Calculated properties

| compound | symmetry | system | functional | result | experimental value |
|---|---|---|---|---|---|
| orthorhombic PrSi | Pnma | - | r²SCAN with the coupling to phonons | Sommerfeld coefficient γ (r2SCAN, SOC-corrected where applicable) 4.30 mJ/(mol K²) | - |
| perovskite VYO3 | Pnma | - | harmonic phonons in HSE06 (with PBEsol+U's Born charges) | average phonon frequency (HSE06) 361 cm⁻¹; E_ZPE from HSE06 phonons 67.2 meV/atom; HSE06-calculated lowest vibrational frequency among modes that double the unit cell (negative for an unstable mode) 79 cm⁻¹; highest HSE06 phonon frequency 697 cm⁻¹; one-dimensional root-mean-square displacement of oxygen at 0 K (HSE06) 0.0534 Å; HSE06 mean force constant of O 200 N/m | - |
| FeB-type HfSi | Pnma | wavelength: 633, thickness: 10 | r²SCAN, from the optical spectrum | ħω_p (Drude) 2.99 eV | - |
| V2WMo | Fm-3m | - | r2SCAN meta-GGA | intermediate-to-maximum principal plasma frequency ratio 1; solar-weighted absorptance of a planar surface 34 %; luminous transmittance in daylight (200 nm film) 0.00 %; plasmonic FOM (−Re ε/Im ε) at 555 nm 0.00; reflectance at 555 nm 58 %; ΔR between polarizations at 555 nm 0 points | - |
| Sr2GeSe4 | Ama2 | (010) surface | r2SCAN meta-GGA | surface energy 0.44 J/m^2 | - |
| trigonal SiSe2 | P-3m1 | - | QSGW | calculated E_g 1.65 eV | SiSe2 (phase not stated): band gap 2.4 eV |
| orthorhombic HgPbS | Cmme | - | r²SCAN+rVV10 | energy width of the hyperbolic regime 0.00 eV; chroma √(a*² + b*²) 5; CIE L* 70; a* 4; b* color value (+ yellow, − blue) -3; smallest principal value of ħω_p 2.35 eV | - |
| stannite-type HgCu2SiTe4 | - | - | r2SCAN meta-GGA | formation energy -0.15 eV/atom | - |
| orthorhombic In3Mg2Y | Cmmm | - | isotropic Eliashberg theory in r²SCAN | r2SCAN superconducting transition temperature from isotropic Eliashberg theory including any spin-orbit correction 0.0 K | - |
| wurtzite-stannite ZnCu2GeTe4 | - | - | r2SCAN meta-GGA | magnetic moment 0.00 μ_B/atom | - |
| monoclinic ZnAg2SiSe2S2 | C2 | - | r2SCAN meta-GGA | density 4.94 g/cm3; decomposition energy ΔE_d (compound minus competing phases) 52 meV/atom; energy of cohesion 3.36 eV/atom | - |
| LaAuO | P4/nmm | - | r2SCAN meta-GGA | bulk elastic modulus 79 GPa | - |
| hexagonal TlSc2C | P6_3/mmc | - | r²SCAN+rVV10 | V/N 18.4 Å^3/atom | - |
| tetragonal MgAg2GeS4 | I-4 | - | r2SCAN meta-GGA | calculated E_g 1.74 eV | - |
| triclinic RuBiO5 | P1 | - | r²SCAN+rVV10 | highest magnetic moment on any atom 0.43 μB; saturation magnetisation μ_0M_s 0.00 T; FM stabilisation energy against the most favourable competing order -2 meV per magnetic atom | - |
| hexagonal NiMnAs | P-62m | - | r²SCAN+DMFT at 600 K with a fixed double counting, paramagnetic, with an assumed rate for phonons | DMFT resistivity at 600 K 212 μΩ-cm; paramagnetic DMFT Seebeck coefficient at 600 K 3 uV/K | - |
| chalcopyrite BeSiSb2 | - | - | HSEsol | calculated E_g 0.85 eV | - |
| chalcopyrite MgGeAs2 | - | - | at 0 K, r²SCAN | largest linear electro-optic coefficient at constant strain 4.88 pm/V; constant-strain n³r normalised by the permittivity along the field for the most favourable direction 12.77 pm/V; maximum n³r (clamped) 154.3 pm/V | - |
| orthorhombic NiSrAs2 | Cmcm | - | r²SCAN+rVV10 | shear modulus μ 38 GPa; E-modulus 98 GPa | - |
| tetragonal VMnLiF6 | P4_2nm | - | HSE06 with independent particles | Abbe number from the HSE06 band structure 65.8; independent-particle optical dielectric constant from the HSE06 band structure 2.22; absorption coefficient α at λ = 193 nm from the HSE06 band structure 5.90 per μm | - |
| B-type Y2O3 | - | - | HSE06 hybrid DFT | calculated direct gap E_g^dir 5.82 eV; calculated fundamental gap including spin–orbit effects 5.60 eV | Y2O3 (Ia-3): optical gap 5.61 eV (polycrystal, Tauc analysis of the UV absorption edge); Y2O3 (cubic, Ia-3): band gap 5.6 eV |
| cubic ZnMg3Te4 | P-43m | - | HSE06 hybrid DFT | calculated direct gap E_g^dir 2.77 eV; calculated fundamental gap including spin–orbit effects 2.48 eV | - |
| orthorhombic La2Si3 | Imm2 | - | r2SCAN meta-GGA | ρ(300 K) for 8 nm × 8 nm wire (r2SCAN, SOC-corrected where applicable) 95.3 μΩ-cm; electron Drude lifetime τ_D at T = 300 K from r2SCAN, with spin–orbit correction if any 15.4 fs; ρ_ph(77 K) from Ziman's formula (r2SCAN, with any SOC correction) 14.37 μΩ-cm; r²SCAN intraband plasma frequency with spin-orbit coupling correction, if any 1.84 eV; temperature coefficient of the phonon-limited resistivity at 300 K (r2SCAN, with any spin-orbit correction) 0.367 % per K; resistivity anisotropy ρ_max/ρ_min (r2SCAN, with any spin-orbit correction) 3.74 | - |
| hexagonal SmO3H3 | P6_3/m | - | r²SCAN+rVV10 | shear modulus μ 30 GPa; E-modulus 80 GPa | - |